Simulation summary

According to r²SCAN, Ge3 O8 Ti1 in Cmmm has a bulk modulus K of 246 GPa.
According to r2SCAN+rVV10, Cl3 S3 Ti1 Zr2 in P2/c has a bulk modulus K of 38 GPa.
At the r²SCAN level, MgIn2SiP4 in I-42m shows a bulk modulus K of 73 GPa.
According to r²SCAN, Cu2Te (copper(I) telluride) in Pmmn has a bulk modulus K of 46 GPa.
At the r2SCAN+rVV10 level, ordered Bi2Se1.5S1.5 in Pmc2_1 shows a bulk modulus K of 36 GPa.
According to r2SCAN+rVV10, Al1 Co2 Ge2 in P-3m1 has a bulk modulus K of 172 GPa.
At the r2SCAN+U level, Fe1 Li1 O6 Ti2 in R3 shows a bulk modulus K of 164 GPa.
At the r²SCAN level, Cu3 Ge2 Li1 O6 in C2/m shows a bulk modulus K of 148 GPa.
At the r²SCAN level, TiVC2 in P-3m1 shows a bulk modulus K of 292 GPa.
At the r²SCAN level, Ir2 Si3 Te3 in R-3 shows a bulk modulus K of 115 GPa.
According to GGA-PBEsol, C3 Cl2 Li6 in C2/m has a bulk modulus K of 30 GPa.
At the r2SCAN+rVV10 level, MgSi2H2Br2 in R-3m shows a bulk modulus K of 22 GPa.
At the r²SCAN level, Al3 La2 O5 Si3 Th2 in R-3m shows a bulk modulus K of 111 GPa.
According to r²SCAN, B1 La1 Pd2 Pt1 in P4mm has a bulk modulus K of 149 GPa.
At the r2SCAN+U level, Cu2GaAlO4 in P-3m1 shows a bulk modulus K of 178 GPa.
According to r2SCAN+rVV10, As2 Ga1 Ge1 Na1 in R3m has a bulk modulus K of 47 GPa.
At the r2SCAN+rVV10 level, I2 In2 Mg1 Se2 in R-3m shows a bulk modulus K of 23 GPa.
According to r²SCAN, O9 Rb2 Si4 in C2/m has a bulk modulus K of 29 GPa.
According to r²SCAN, Al7 Ge1 Sc3 Zn1 in Cmcm has a bulk modulus K of 93 GPa.
At the r2SCAN+U level, monoclinic iron phosphate shows a bulk modulus K of 59 GPa. In the lab, FePO4 (P3121) shows a bulk modulus of 24.2 GPa (high-pressure neutron powder diffraction).
According to r2SCAN+U, Cu1 Hg3 O4 in P2_1/c has a bulk modulus K of 62 GPa.
According to r2SCAN+rVV10, RuO2 in I4/m has a bulk modulus K of 124 GPa. Measurements on RuO2 (phase not stated) find a bulk modulus of 270 GPa (single crystal, isothermal, K' assumed 4, diamond anvil cell XRD).
At the GGA-PBEsol level, B3 Be1 Th1 in P4/mbm shows a bulk modulus K of 162 GPa.
At the r²SCAN level, BaC6Te in R3c shows a bulk modulus K of 32 GPa.